Simulation summary

RhUGe (Pnma, no. 62) / DFT-r2SCAN / magnetic moment per atom 0.00 μB per atom [experiment: saturation moment per atom 0.1357 μB (single crystal, 2 K, SQUID magnetometry)]
AlCu4Dy (P-6m2, no. 187), H_i / DFT-r2SCAN (remark: 4f moments left out) / binding energy of an extra hydrogen atom to the host lattice 0.29 eV / relaxation volume Ω_rel of an interstitial hydrogen atom 1.9 Å3 / change in total magnetization of the cell upon insertion of one H atom 0.00 μB
VLiO3 (P-1, no. 2) / DFT-HSE06 / HSE06 bulk modulus 43 GPa / shear modulus (HSE06) 20 GPa / Young's modulus E from the HSE06 hybrid functional 52 GPa
Y2CI2 (P-3m1, no. 164) / r2SCAN+rVV10 / computed energy gap 0.76 eV
Mg7Zn16BiAs16 (C2/m) / B3LYP / density ρ 5.28 g cm⁻³ / E_hull (compound itself excluded from the hull) 89 meV per atom
ZrZn12Ge5O24 (P1, no. 1) / r2SCANh / computed direct gap E_g^dir 3.75 eV / computed fundamental gap including spin–orbit effects 3.75 eV / density ρ 4.79 g cm⁻³ / E_hull (compound itself excluded from the hull) 39 meV per atom
V2SiC (P6_3/mmc, no. 194) / DFT-r2SCAN / density ρ 5.27 g cm⁻³ / E_hull (compound itself excluded from the hull) 41 meV per atom / atomisation energy per atom 5.99 eV per atom / Fermi-level density of states 0.48 per eV per atom
W16MgSr7O48 (C2/m, no. 12) / r2SCAN+U / formation enthalpy -2.44 eV per atom